With r2SCAN+D3(BJ), we obtain for AlInCu2O4 (P-3m1, trigonal) a formation energy of -1.7 eV/atom.

Calculations on CrCuNa6F12 (R-3, rhombohedral) with PBE+U yield a formation energy of -2.8 eV/atom.

Calculations on Zr2PbBaO6 (I4mm, tetragonal) with MACE-MPA-0 (machine-learned potential) yield a formation energy of -3.0 eV/atom.

With LDA, we obtain for GeCO4 (F-43m, cubic) a formation energy of -1.3 eV/atom.

With r²SCAN, we obtain for Ti2ZrPb3O9 (Cmmm, orthorhombic) a formation energy of -2.6 eV/atom.

With SevenNet-0 (machine-learned potential), we obtain for TaSn2ScO6 (Pmm2, orthorhombic) a formation energy of -2.4 eV/atom.

With r²SCAN, we obtain for Pb2SbVO6 (P4/mmm, tetragonal) (remark: doubtful: it includes the strain energy of another functional's geometry) a formation energy of -1.7 eV/atom.

With LDA, we obtain for Al5GaN5As (P3m1, trigonal) (remark: doubtful: it includes the strain energy of another functional's geometry) a formation energy of -1.4 eV/atom.

With LDA, we obtain for HgCaOS (P63mc, hexagonal) (remark: doubtful: it includes the strain energy of another functional's geometry) a formation energy of -1.6 eV/atom.

Calculations on PNbO4 (Cmmm, orthorhombic) with LDA yield a formation energy of -2.5 eV/atom.

With PBEsol, we obtain for ScInO3 (R3c, rhombohedral) a formation energy of -2.6 eV/atom.

With PBE, we obtain for PtGe (F-43m, cubic) a formation energy of -0.2 eV/atom. Experiment gives PtGe (Pnma) a formation enthalpy of -91 kJ/mol (by direct synthesis calorimetry).

Calculations on SnSrO3 (Imma, orthorhombic) with PBEsol yield a formation energy of -2.3 eV/atom.

Calculations on NbZr3O8 (Pmmm, orthorhombic) with LAK (remark: doubtful: it includes the strain energy of another functional's geometry) yield a formation energy of -3.5 eV/atom.

Calculations on ReW3Ta2 (Cmm2, orthorhombic) with PBEsol yield a formation energy of 0.0 eV/atom.

Calculations on IrCoNi2Si4 (Pm) with PBE (remark: doubtful: it includes the strain energy of another functional's geometry) yield a formation energy of -0.5 eV/atom.

Calculations on Ni2Pd2GeSi (P-6m2, hexagonal) with PBE yield a formation energy of -0.3 eV/atom.

Calculations on PdLi2 (R3m, rhombohedral) with PET-OMAD-S (machine-learned potential) yield a formation energy of -0.3 eV/atom.

Calculations on PbSnV2H2 (Pmm2, orthorhombic) with PET-OMat-S (machine-learned potential) yield a formation energy of 0.1 eV/atom.

Calculations on Ge2SbAlSe5 (P3m1) with LDA yield a formation energy of -0.4 eV/atom.

Calculations on Na6CTe (P-6m2, hexagonal) with AM05 (remark: doubtful: it includes the strain energy of another functional's geometry) yield a formation energy of 0.2 eV/atom.

Calculations on VWSe4 (P21/c, monoclinic) (ferromagnetic) with RPBE (remark: doubtful: it includes the strain energy of another functional's geometry) yield a formation energy of -0.2 eV/atom.

With PBE+U, we obtain for V2LaCaO6 (P21, monoclinic) a formation energy of -3.1 eV/atom.

With PET-OMat-S (machine-learned potential), we obtain for Al2GaMn2Ge (P4mm, tetragonal) a formation energy of -0.2 eV/atom.

With MACE-MPA-0 (machine-learned potential), we obtain for K2CoSe2 (Ibam) (remark: not the ground state) a formation energy of -0.7 eV/atom.

With PBE+rVV10L, we obtain for Ag3Ca3PSb2 (P-6, hexagonal) (remark: doubtful: it includes the strain energy of another functional's geometry) a formation energy of -0.7 eV/atom.

With PBE, we obtain for ScNi2In2 (P4/nmm) a formation energy of -0.1 eV/atom.

Calculations on TaN (P-62m) with optB86b-vdW yield a formation energy of -1.4 eV/atom. Experiment gives TaN (hexagonal) a formation enthalpy of -251 kJ/mol (298 K).

With PBEsol, we obtain for GaInSbAs (Cm, monoclinic) a formation energy of -0.1 eV/atom.

Calculations on MoGeSi (I4mm) with PBE yield a formation energy of -0.3 eV/atom.

Calculations on Fe3SSe2 (P3m1, trigonal) with PBE yield a formation energy of -0.1 eV/atom.

Calculations on Au2GdTbMg8 (Cmmm, orthorhombic) with PBE+U yield a formation energy of -0.3 eV/atom.